Calculated properties

| Crystal | Space group | System | Theory | Remark | Result | measured |
|---|---|---|---|---|---|---|
| monoclinic CaMgO4 | No. 14 | - | LDA | doubtful | electron effective mass m* 1.85 m_0 | - |
| wurtzite InP | P63mc | (10-10) surface, 10.8 Å film | PBE+D3 | - | surface energy γ 0.67 J m⁻² | InP (F-43m): surface energy 0.86 J/m² ((110) face, fracture surface energy) |
| trigonal HfS4Sn | No. 156 | Va_S^{0} (site 3 of 4), simulation box of 24 atoms | r²SCAN+D3(BJ) | doubtful: the moment doesn't fit the electron count, so bands are partly filled on this k-mesh | theoretical widest band gap in the vicinity of the Fermi level 0.896 eV; theoretical ε(lowest unoccupied) − ε(highest occupied) 0.000 eV | - |
| rhombohedral F4PbSr | No. 166 | - | PET-MAD-S 1.6+D3(BJ) (machine-learned potential) | - | atomic volume 16.6 Å3/atom | - |
| tetragonal Al2CuTi | No. 123 | (110)-oriented surface, 6.0-Å-thick slab | rev-vdW-DF2 | - | work function Φ 4.44 eV | - |
| GaVC2 | R3m | neutral V-on-Ga antisite, 28-atom cell, from the pure elements | PBEsol | doubtful | E_f -0.58 eV | - |
| Sc3InN4 | R-3m | (11-20) surface, 8.0 Å film | PBEsol | - | conduction band minimum below the vacuum level 3.28 eV | - |
| monoclinic MgO3Ti | No. 12 | N_O (3-fold site), substituted fraction x = 1/18 | PBE | - | total spin magnetic moment of the cell 1 Bohr magnetons; maximum local spin moment 0.670 Bohr magnetons | - |
| β-InSe | No. 194 | - | SevenNet-0+D3(BJ) (machine-learned potential) | - | atomic volume 29.8 Å3/atom | - |
| orthorhombic Mo3S8W | No. 25 | W_Mo^{0} (site 2 of 3), simulation box of 24 atoms | r²SCAN+D3(BJ) | - | mean outward displacement of first-shell atoms from the defect site -0.001 Å; largest atomic shift in the host crystal 0.006 Å | - |
| orthorhombic AgCa | No. 63 | (010)-oriented surface, 22.8-Å-thick slab | r2SCAN | doubtful: it includes the strain energy of another functional's geometry | surface energy γ 0.61 J m⁻² | - |
| orthorhombic CrN5Zr4 | No. 71 | (010)-oriented surface, 6.8-Å-thick slab | PBEsol | - | net magnetization 0.26 μB/atom | - |
| orthorhombic RuSiTi | No. 62 | - | PBE | doubtful: the average over energy may be far from the value at the Fermi level itself, and can even change the other way | density of states within about 0.4 eV of the Fermi energy 0.606 states/eV per atom | - |
| hexagonal CNNb2 | No. 187 | - | PBE | - | density of states within about 0.4 eV of the Fermi energy 0.507 states/eV per atom | - |
| Si4GeC3 | P-43m | neutral Ge vacancy, 32-atom cell, from the pure elements | PBE | - | E_f 1.11 eV | - |
| LiNbO3-type LiO3Ta | - | - | CHGNet 0.3.0 (machine-learned potential) | - | atomic volume 10.9 Å3/atom | volume 10.56 Å³/atom (diffraction) |